| Formula | Space group | System | Functional | Remark | Result | expt. |
|---|---|---|---|---|---|---|
| Na2SrGeS4 | R3c | - | HSEsol | - | lattice parameter a 23.464 Å; c-axis lattice parameter 6.890 Å | a = 23.543, c = 6.946 Å (296 K, diffraction) |
| cubic cesium lead trichloride | - | - | optB88-vdW | - | lattice parameter a 5.662 Å | a = 5.605 Å (diffraction) |
| CaC2-type barium acetylide | - | - | optB88-vdW | - | volume 22.8 Å³ per atom | - |
| B1 table salt | - | - | r2SCAN0 | - | theoretical direct band gap 7.76 eV | band gap 8.5 eV (NaCl structure, approximate value) |
| C15 CePt2 | - | - | r2SCAN0 | in its own antiferromagnetic order | net magnetic moment μ 0.00 μB per atom | - |
| xenotime yttrium orthophosphate | - | - | r²SCAN | - | lattice parameter a 6.903 Å; c-axis lattice parameter 6.024 Å | a = 6.885, c = 5.982 Å |
| C15 LuFe2 | Fd-3m, #227 | - | r2SCAN+D3 | - | net magnetic moment μ 1.23 μB per atom | saturation moment per atom 1 μB (upper end of the range 2.85-3.00 quoted from two earlier measurements) |
| orthorhombic silicon disulfide | - | - | revPBE | it relaxed far from the starting structure | lattice parameter a 7.667 Å; b 13.413 Å; c-axis lattice parameter 5.619 Å | a = 5.564 Å (structure determination, on the paper's own axes) |
| kagome-staircase nickel orthovanadate | - | - | MS2 | - | lattice parameter a 5.874 Å; b 11.366 Å; c-axis lattice parameter 8.191 Å | a = 5.906, b = 11.38, c = 8.24 Å (diffraction, on the paper's own axes) |
| KAg2PS4 | I-42m, #121 | r²SCAN-relaxed geometry | B3LYP | - | theoretical direct band gap 3.24 eV | - |
| Fe2Mo3O8 | P63mc, #186 | using the r2SCAN+U-optimized structure | PBE0 | - | theoretical band gap 2.73 eV | band gap 1.0 eV (polar hexagonal A2Mo3O8 (kamiokite type), single crystal, optical transmittance) |
| Sr2CuO2Br2 | I4/mmm, #139 | - | RPBE | it relaxed far from the starting structure | Cu spin magnetic moment ms 0.00 Bohr magnetons | - |
| In2BP3O12 | P63/m, #176 | - | GGA-PBE | - | theoretical direct band gap 3.87 eV | - |
| CuV2S4 | Fd-3m | - | HSE06+D3 | - | heat of formation -1.02 eV/atom | - |
| wurtzite gallium(III) nitride | - | r²SCAN-relaxed geometry | PBE0 | - | theoretical direct band gap 3.88 eV | band gap 3.4 eV (2H) |
| RbBO2 | R-3c | - | optB86b-vdW | - | lattice parameter a 13.230 Å; c-axis lattice parameter 7.553 Å | a = 13.157, c = 7.743 Å (293 K) |
| B2 ScPt | - | - | BEEF-vdW, with its ensemble's spread | - | heat of formation -1.21 eV/atom | formation enthalpy -209.6 kJ/mol |
| TlSe-type thallium indium diselenide | - | - | PBE+D3 | - | theoretical band gap 0.55 eV | band gap 1.18 eV (300 K, optical absorption edge) |
| zinc-blende cadmium selenide | F-43m, #216 | - | LAK | - | bulk modulus 49 GPa | CdSe (P63mc): bulk modulus 53 GPa |
| orthorhombic VIr | - | - | HSE06+D3 | - | volume 12.9 Å³ per atom | volume 13.67 Å³/atom (diffraction) |
| Ba2GdInTe5 | Cmc21, #36 | - | rev-vdW-DF2 | - | lattice parameter a 4.567 Å; b 20.209 Å; c-axis lattice parameter 14.105 Å | a = 4.501, b = 20.064, c = 14.078 Å (153 K, diffraction, on the paper's own axes) |
| orthorhombic LGSe | - | - | GGA-PBE | - | lattice parameter a 6.958 Å; b 8.343 Å; c-axis lattice parameter 6.658 Å | a = 6.832, b = 8.237, c = 6.535 Å (diffraction, on the paper's own axes) |
| Tl3AsS4 | Pnma, #62 | - | r2SCAN0 | - | volume 28.7 Å³ per atom | volume 27.39 Å³/atom (diffraction) |
| CsCl-type cesium bromide | Pm-3m, #221 | - | r2SCANh | - | ε(0) 7.0 | static permittivity 6.51 (298 K, at 2 MHz) |
| double perovskite Ba2EuSbO6 | - | - | HSEsol | - | lattice parameter a 8.423 Å | a = 8.489 Å |
| barium hexaboride | Pm-3m, #221 | - | GGA-PBEsol | - | isotropic shear modulus 135 GPa; orientation-averaged Young's modulus 311 GPa; Poisson coefficient ν in the isotropic approximation 0.157; stiffness matrix element C11 400 GPa; stiffness matrix element C12 27.1 GPa; stiffness matrix element C13 27.1 GPa | Young's modulus 385 GPa (CaB6 type) |
| Cs2ZnGe3Te8 | P212121 | - | AM05 | - | lattice parameter a 8.201 Å; b 13.966 Å; c-axis lattice parameter 18.726 Å | a = 8.134, b = 13.114, c = 18.826 Å (293 K, diffraction, on the paper's own axes) |
| magnesium silicide | Fm-3m, #225 | - | r²SCAN | - | isotropic shear modulus 51.8 GPa; orientation-averaged Young's modulus 120 GPa; Poisson coefficient ν in the isotropic approximation 0.161; stiffness matrix element C11 130 GPa; stiffness matrix element C12 23.9 GPa; stiffness matrix element C13 23.9 GPa | shear modulus 47.6 GPa (single crystal, isotropic average of measured single-crystal elastic constants), Young's modulus 110 GPa (resonant ultrasound), Poisson's ratio 0.18, C11 121 GPa (300 K), C12 22 GPa (single crystal, 298 K, adiabatic) |
| L21 Pd2ZrAl | - | - | optB88-vdW | - | heat of formation -0.82 eV/atom | - |
| B1 magnesia | - | - | HSE | - | ε(0) 10.0 | static permittivity 10 (NaCl type, at 1 MHz) |
| rock-salt SrSe | Fm-3m | - | B3LYP | without LO-TO splitting | highest Γ-point phonon frequency 124 1/cm | zone-centre TO phonon 141 cm⁻¹ |
| tetragonal silver thiogallate | - | - | BLYP | - | bulk modulus 51 GPa | bulk modulus 60 GPa (isothermal, static compression) |